DFT results

Calculations on tetragonal CaTiO3 (I4/mcm) (+2.25% uniaxial strain along [100], other dimensions held) with GGA-PBEsol yield a strain-induced change in total energy of 5.094 meV per atom and a σ_uniaxial (tensile > 0) of 6.432 GPa.

With GGA-PBEsol, we obtain for NbV (Cmmm) (-1.2% biaxial strain in the (010) plane) a volume per atom of 15.2 Å3/atom.

Calculations on an atomically thin sheet of MoWTe₄ with optB88-vdW yield an ionization potential of 4.28 eV.

Calculations on ZnN₂H₄Te (P2₁) with DFT-LDA yield a reciprocal of the direction-averaged inverse hole effective mass of 0.414 m0.

Calculations on HfMoN₂ (P6̄m2) with GGA-PBEsol yield a ΔHf of -1.13 eV/atom.

With PET-OMat-S (machine-learned potential), we obtain for W₂SiGe (Pmmm) (remark: without LO-TO splitting) a highest Γ-point phonon frequency of 318 cm^-1.

With revTPSS, we obtain for TiPtS₄ (P2/m) (remark: doubtful: it includes the strain energy of another functional's geometry) a ΔHf of -0.73 eV/atom.

Calculations on ZrTiS4 (P4/nbm) with GGA-PBE yield a volumetric mass density of 3.732 g/cc, a mean NN distance of 2.397 Å, a unit-cell edge length a of 6.297 Å, a lattice constant c of 6.000 Å and an average S-site bond length (first coordination sphere) of 2.339 Å.

Calculations on Hf₂TiGeO₈ (P2) (ε_[001] = -0.75%, uniaxial) with r²SCAN yield a d_max from Hf to its first coordination shell of 2.107 Å and an average lateral strain of 0.261 %.

Calculations on CdSb2TiS6 (R3) with SevenNet-l3i5 (machine-learned potential) yield a ΔHf of -0.59 eV/atom.

Calculations on Fe₃PtPd₄Ni₄ (Pmm2) (shear strain of +2.25% between the [100] and [010] directions) with GGA-PBE yield a magnetic moment of 1.12 Bohr magnetons per atom.

Calculations on BaRuO2S (P4/mmm) with r²SCAN yield a N(E) within ~0.2 eV of EF of 0.310 states/eV per atom and a spin polarization ratio near the Fermi energy of -50.63 %.

With SevenNet-l3i5 (machine-learned potential), we obtain for Cu (Fm3̄m) a volume per atom of 11.8 Å3/atom. When it is measured, the volume is 11.83 Å³/atom (diffraction).

With PET-OMat-S+D3(BJ) (machine-learned potential), we obtain for hexagonal La2O3 (P-3m1) (+1.5% biaxial strain in the (0001) plane) (remark: without LO-TO splitting) a highest Γ-point phonon frequency of 434 cm^-1. In experiments on unstrained La2O3 (P-3m1), the highest zone-centre phonon is 408 cm⁻¹ (single crystal, Raman spectroscopy).

Calculations on RuCuNb₂ (P4/mmm) with PET-OMat-S (machine-learned potential) yield an incompressibility of 189 GPa.

With SevenNet-0 (machine-learned potential), we obtain for KBr (Fm3̄m) (in the KI lattice) a longitudinal acoustic velocity (polycrystalline average) of 1.817 km/s, a vt (polycrystal) of 0.986 km/s and an elastic Debye temperature θD of 90.97 K. Measurements on unstrained KBr (Fm-3m) find a Debye temperature of 174 K (calorimetric, limit T to 0 K). Measurements on unstrained KBr (NaCl structure, Fm-3m) find a longitudinal speed of sound of 3.032 km/s (polycrystal, derived from elastic constants and density, VRH average) and a transverse speed of sound of 1.685 km/s (polycrystal, derived from elastic constants and density, VRH average).

Calculations on MgCd₂ZnO₄ (Amm2) with HSE06+D3(BJ) yield a computed Eg of 1.91 eV.

Calculations on monoclinic HfO2 (P21/c) with r²SCAN+D3(BJ)-ATM yield a volume per atom of 11.5 Å3/atom. In experiments on it, the volume is 11.53 Å³/atom (diffraction).

Calculations on RuCo2Ni2Si10 (R-3m) (+2% biaxial strain in the (0001) plane, other dimensions held) with GGA-PBE yield a mean NN distance of 2.341 Å, a d_min(Ni–first shell) of 2.356 Å and a d_max from Ni to its first coordination shell of 2.436 Å.

With PET-MAD-S 1.6 (machine-learned potential), we obtain for an atomically thin sheet of NbTe₂ (strained +1.2% along both in-plane axes) a strain-induced change in total energy of 2.284 meV per atom and an average in-plane stress (tensile positive) of 0.770 N/m.

Calculations on Mg14SnSb (Amm2) (-1.2% biaxial strain in the (001) plane) with GGA-PBEsol yield a d_max from Sn to its first coordination shell of 3.358 Å and an out-of-plane strain normal to (001) of 0.767 %.

With MACE-MPA-0 (machine-learned potential), we obtain for Fe7Co (Immm) (+1% biaxial strain in the (001) plane) a volume per atom of 12.0 Å3/atom.

With r²SCAN+rVV10, we obtain for MoSnN₂ (R3̄m) (7.5 GPa) a volume per atom of 12.2 Å3/atom.

Calculations on Ba₂NbPbO₆ (P4/mmm) with MACE-MPA-0 (machine-learned potential) (remark: without LO-TO splitting) yield a highest Γ-point phonon frequency of 621 cm^-1.